Simulation summary

r²SCAN+D3(BJ) predicts that zirconium trisulfide (P21/m) (+2% biaxial (001) strain at constant perpendicular cell length) has a calculated band gap E_g of 1.59 eV. As measured, unstrained ZrS3 (P21/m) has a band gap of 2.0 eV (roughly, at an unstated temperature).
SCAN gives antiperovskite Sc3InC (Pm-3m) (remark: doubtful) an average DOS within approximately ±0.2 eV of the Fermi level of 0.108 states/eV per atom.
hybrid DFT (HSE06) predicts that ordered Hf0.25Zr0.5Ti0.25O2 (I-42m) (under biaxial strain of -2% in the (110) plane) has a calculated band gap E_g of 5.10 eV.
DFT (PBE) gives Rb2MnS2 (Ibam) (on the lattice of Rb2MnSe2) a largest local spin magnetic moment μ_spin of 4.148 μ_B.